Calculated properties

DFT (PBEsol) gives Li₂BeS₂ (space group Ibam, #72) (remark: doubtful) a hole conductivity effective mass (directional harmonic mean) of 0.814 m0.
SevenNet-0+D3(BJ) (machine-learned potential) gives BaO₃ (space group Aea2, #41) a Voigt–Reuss–Hill shear modulus of 13.02 GPa, a polycrystalline Young's modulus (Hill) of 35.95 GPa, a ν_VRH of 0.381, a polycrystalline P-wave velocity of 3.871 km s⁻¹, a shear sound speed (polycrystalline) of 1.698 km s⁻¹ and a Θ_D (elastic) of 221.8 K.
evGW0@PBEsol predicts that B-V₂O₅ (space group C2/c, #15) (shear strain of +4.5% between the [001] and [010] directions) has a computed lowest direct bandgap of 3.351 eV. Experimentally, unstrained V2O5 (Pmmn) has a smallest direct gap of 2.3 eV (powder, diffuse reflectance).
DFT (PBEsol) gives Sc₃HfN₄ (space group Cmmm, #65) a ρ(300 K) of 9.7 μΩ cm.
MS2 predicts that Ti₂NbCu₆ (space group P6/mmm, #191) has a mean density of states in a window of roughly ±0.2 eV centred on E_F of 0.503 states/eV per atom.
r2SCAN+D3(BJ) gives laitakarite (Bi4Se3) (space group R-3m) (+3% biaxial strain in the (0001) plane) an E_strain of 11.97 meV atom⁻¹ and an average in-plane stress (tensile positive) of 2.066 GPa.
PET-OMat-S+D3(BJ) (machine-learned potential) gives Rh₄Bi₄SeS₃ (space group R3, #146) a cell volume per atom of 19.7 Å³/atom.
GLLB-SC predicts that Cd₂Mg₂STe₂Se (space group Amm2, #38) has a hole conductivity effective mass (directional harmonic mean) of 0.441 m0.
DFT (PBEsol) predicts that BiMoN₃ (space group Cmcm, #63) has a Voigt–Reuss–Hill shear modulus of 26.50 GPa, a polycrystalline Young's modulus (Hill) of 73.44 GPa, a ν_VRH of 0.386, a polycrystalline P-wave velocity of 4.181 km s⁻¹, a shear sound speed (polycrystalline) of 1.805 km s⁻¹ and a Θ_D (elastic) of 250.9 K.
DFT (PBEsol) predicts that Ag₂CrO₂ (space group P3̄m1, #164) has a mean density of states in a window of roughly ±0.2 eV centred on E_F of 0.508 states/eV per atom, a spin polarization P close to the Fermi level of 87.94 % and a maximum spin magnetic moment on a single atom of 2.303 μ_B.
r2SCAN+SOC gives Hf3ZrGe4Sb4 (space group I4mm) (at 4 GPa) a mean density of states in a window of roughly ±0.4 eV centred on E_F of 0.316 states/eV per atom.
MACE-MPA-0 (machine-learned potential) predicts that CsRbPb₂I₆ (space group Pmn2₁, #31) has a cell volume per atom of 47.5 Å³/atom.
DFT (r2SCAN) predicts that SrLaNO (space group R3m, #160) has a density ρ of 5.869 g/cm³, an average distance from each atom to its closest neighbor of 2.543 Å and an average distance between Sr and its 6 nearest neighbours of 2.686 Å.
PET-OMat-S (machine-learned potential) gives V₈Rh (space group I4/mmm, #139) (-1.2% [001] uniaxial strain) an E_strain of 1.140 meV atom⁻¹ and a uniaxial normal stress (compression negative) of -2.250 GPa.
hybrid DFT (HSE06) gives MoAs₂ (space group C2/m, #12) (C2 before optimization) a computed VBM–CBM gap of 0.00 eV. In experiments on MoAs2 (C2/m), the band gap is 0 eV (a metal, no gap).
DFT (LDA) predicts that cinnabar-type CdTe (space group P3₁21, #152) (-0.5% [11̄00] uniaxial strain) has a cell volume per atom of 27.9 Å³/atom. As measured, unstrained CdTe (F-43m) has a volume of 34.01 Å³/atom (diffraction).
DFT (r2SCAN) gives L21 Co₂MnTi (remark: doubtful) a mean density of states in a window of roughly ±0.2 eV centred on E_F of 0.346 states/eV per atom, a mean Fermi velocity ⟨v_F⟩ of 4.120 10⁵ m/s, a spin polarization P close to the Fermi level of 78.07 % and a maximum spin magnetic moment on a single atom of 3.408 μ_B.
DFT (r2SCAN) predicts that BSb (space group R3̄m, #166) has a density ρ of 5.931 g/cm³, an average distance from each atom to its closest neighbor of 2.015 Å, a lattice constant a of 3.736 Å, a c-axis lattice parameter of 18.42 Å and a mean distance between the antimony site and the 4 closest atoms of 2.431 Å.
DFT (PBEsol) predicts that LaY₄Cu (space group P4/mmm, #123) has a cell volume per atom of 27.9 Å³/atom.
DFT (r2SCAN) gives CuInSiTe3Se (space group P1) a cell volume per atom of 29.2 Å³/atom.
GW (G0W0 from PBE) predicts that MgZnSe₂ (space group R3m, #160) (-1.2% (0001) biaxial strain) has a computed VBM–CBM gap of 2.94 eV.
rVV10 predicts that Sn₂SSe₃ (space group C2/m, #12) (remark: without LO-TO splitting) has a maximum zone-center phonon frequency (no LO-TO splitting) of 268 cm-1.
DFT (PBEsol) gives wurtzite ZnTe (space group P63mc) (+1.12% shear strain between [1-100] and [11-20]) a lowest zone-centre optic mode frequency (negative when imaginary) of 41.71 cm-1, a direction-averaged lattice contribution to the thermal conductivity at 300 K of 17.31 W m⁻¹ K⁻¹, a basal-plane (⊥ c) lattice thermal conductivity at T = 300 K of 17.48 W m⁻¹ K⁻¹, a lattice thermal conductivity κ_L along c at 300 K of 16.96 W m⁻¹ K⁻¹ and a mean phonon thermal conductivity κ_ph at 300 K, excluding phonon-isotope scattering of 17.95 W m⁻¹ K⁻¹. Experimentally, unstrained ZnTe (F-43m) has a thermal conductivity of 0.18 W/(cm K) (300 K, lattice part) and a thermal conductivity of 18 W/(m K) (300 K).
DFT (PBEsol) predicts that Cs₂La₂SSe₃ (space group P3m1, #156) has an incompressibility of 36 GPa.
PET-MAD-S 1.6 (machine-learned potential) gives SrCa3Cu2 (space group P4mm) a lowest zone-centre optic mode frequency (negative when imaginary) of 39.01 cm-1.
DFT (LDA) predicts that MgCdO2 (space group I-42d) has a hole conductivity effective mass (directional harmonic mean) of 0.841 m0.
HSE06+D3(BJ) predicts that MgTl2O2 (space group R-3m) has a cell volume per atom of 15.9 Å³/atom.
MACE-MPA-0 (machine-learned potential) gives Mg₃Cu₂Se₅ (space group R3̄m, #166) a cell volume per atom of 19.5 Å³/atom.
DFT (r2SCAN) gives Rb₂GeF₄Br₂ (space group I4/mmm, #139) a lattice constant a of 7.091 Å, a c-axis lattice parameter of 8.946 Å, a density ρ of 3.539 g/cm³, an average distance from each atom to its closest neighbor of 2.184 Å, a minimum first-shell coordination distance d_min of Rb of 2.835 Å and a distance from rubidium to the furthest atom in its first coordination sphere of 2.835 Å.
hybrid DFT (HSE06) predicts that Hf₄AgCu (space group P4/mmm, #123) (remark: without LO-TO splitting) has a maximum zone-center phonon frequency (no LO-TO splitting) of 164 cm-1.
r2SCAN+rVV10 gives Mo₂Pt₂Se₇Te (space group P3m1, #156) (using the Zr₂Pt₂Se₇Te cell parameters) (remark: without LO-TO splitting) a maximum zone-center phonon frequency (no LO-TO splitting) of 226 cm-1.
hybrid DFT (HSE06) gives Ta2WTiC4 (space group Cmmm) a computed VBM–CBM gap of 0.00 eV.